crystal & symmetry & system & method & remark & result & experiment \\
\hline
Hg3Zn3Se4Te2 & P3m1 & - & B3LYP & doubtful: the k-mesh, or the interpolation on it, may be too coarse & theoretical lowest direct bandgap 0.391 eV & - \\
tetragonal YAg2Al2 & I4/mmm, tetragonal & - & HSE06 & - & frequency of the lowest Γ-point optical mode (negative values denote imaginary frequencies) 80.58 cm⁻¹ & - \\
rhombohedral MgLa2SnO6 & R-3, rhombohedral & - & HSE06 & - & theoretical lowest direct bandgap 6.076 eV & - \\
hexagonal Mo2CrN & P63/mmc, hexagonal & - & PBEsol & - & N(E) within ~0.2 eV of EF 1.020 states/eV per atom; spin polarization near the Fermi level -14.59 %; maximum local spin moment 1.271 μB & - \\
Zr3Co3Zn2Hg & Amm2 & Amm2 order with 50% unlike pairs & PBEsol & - & net spin moment 0.04 μB per atom & - \\
rhombohedral CsKInBi & R3m, rhombohedral & - & r2SCAN & - & frequency of the lowest Γ-point optical mode (negative values denote imaginary frequencies) 46.33 cm⁻¹ & - \\
hexagonal La3O & P6322, hexagonal & - & r2SCAN & - & V/N 27.9 Å^3/atom & - \\
cubic CoCuBi & F-43m, cubic & - & optPBE-vdW & doubtful: the cell is unstable against strain in DFT & c11 56.00 GPa; c12 72.59 GPa; c44 -3.60 GPa & - \\
tetragonal ScMn2Al4 & I4/mmm, tetragonal & - & MACE-MPA-0 (machine-learned potential) & - & V/N 15.1 Å^3/atom & - \\
orthorhombic Nb4Mo3Ru & Pmmm, orthorhombic & -1% (001) biaxial strain & r2SCAN-L & - & N(E) within ~0.2 eV of EF 0.585 states/eV per atom & - \\
Mg3Sc2O6 & R3m & - & PBEsol & - & ΔHf -3.04 eV atom⁻¹ & - \\
PdPt3Se8 & R-3 & +0.8% biaxial strain in the (0001) plane & GFN1-xTB (tight binding) & - & V/N 19.9 Å^3/atom & - \\
rhombohedral IrTe6Br3 & R-3c, rhombohedral & +1.5% uniaxial deformation along [0001] & r2SCAN+rVV10 & - & average electron effective mass 0.36 m_0 & - \\
tetragonal Fe5Pb & P4/mmm, tetragonal & - & PBEsol & - & N(E) within ~0.2 eV of EF 0.795 states/eV per atom; spin polarization near the Fermi level -25.81 %; Hill shear modulus 43.91 GPa; isotropic Young's modulus in the Voigt–Reuss–Hill (VRH) scheme 117.4 GPa; c11 164.8 GPa; c12 104.9 GPa & - \\
orthorhombic MgNiAg4Si2S8 & Amm2, orthorhombic & - & HSE06 & - & net spin moment 0.12 μB per atom & - \\
CoSc2O & R-3m & -1% uniaxial strain along [0001] & r2SCAN & - & N(E) within ~0.2 eV of EF 0.689 states/eV per atom; average band velocity magnitude at EF 3.024 10⁵ m/s; E_strain 0.764 meV atom⁻¹; uniaxial tensile stress (negative in compression) -2.133 GPa & - \\
tetragonal Na2AgAsS4 & I-4, tetragonal & - & HSE06 & - & theoretical energy gap 2.39 eV & - \\
Al2Si2S5O & Cm & - & HSE06 & - & ΔHf -1.12 eV atom⁻¹ & - \\
tetragonal Mn2IrCo2PtAl2 & P-4m2, tetragonal & - & SevenNet-0 (machine-learned potential) & - & K0 195 GPa & - \\
GaN & P42/mnm & - & r2SCAN+rVV10 & - & V/N 11.9 Å^3/atom & GaN (P63mc): volume 11.52 Å³/atom (diffraction) \\
NbCo2 & P63/mmc & -1% uniaxial strain along [0001] & r2SCAN & - & net spin moment 0.88 μB per atom & - \\
triclinic C5H5BrNO4Re & P-1, triclinic & at p = 3 GPa & PET-OMat-S+D3(BJ) (machine-learned potential) & without LO-TO splitting & highest optical phonon frequency at Γ 3278 cm⁻¹ & - \\
ordered SnSe0.5Te0.5 & - & two-dimensional structure & sX-LDA & - & ionization potential (IP) 4.30 eV & - \\
triclinic C7H9NO2S & P1, triclinic & at p = 1 GPa & HSE06+D3 & - & d_max from O to its first coordination shell 1.431 Å; volumetric strain -6.409 % & - \\
rhombohedral AlB6As7 & R3, rhombohedral & - & WC & - & theoretical energy gap 1.08 eV & - \\
trigonal Cs2Li4MoO6 & P-3m1, trigonal & - & PET-OMat-S (machine-learned potential) & - & frequency of the lowest Γ-point optical mode (negative values denote imaginary frequencies) -134.0 cm⁻¹ & - \\
Cr4SiN3 & P63/mmc & - & PET-OMat-S (machine-learned potential) & not the ground state; without LO-TO splitting & highest optical phonon frequency at Γ 572 cm⁻¹ & - \\
NiTi & P-3 & - & LDA & - & N(E) within ~0.4 eV of EF 1.227 states/eV per atom & - \\
rhombohedral V7Cr6 & R-3m, rhombohedral & +1.5% (0001) biaxial strain & MACE-MPA-0 (machine-learned potential) & - & V/N 13.0 Å^3/atom & - \\
FeCoNi4 & C2/m & - & r2SCAN & - & N(E) within ~0.2 eV of EF 0.707 states/eV per atom; spin polarization near the Fermi level -61.06 %; maximum local spin moment 2.994 μB & - \\
orthorhombic B3N2P & Fmm2, orthorhombic & - & r2SCAN+D3(BJ) & - & d_max from P to its first coordination shell 1.857 Å & - \\
orthorhombic InB3N3P & Imm2, orthorhombic & - & r2SCAN+D3(BJ) & - & V/N 13.8 Å^3/atom & - \\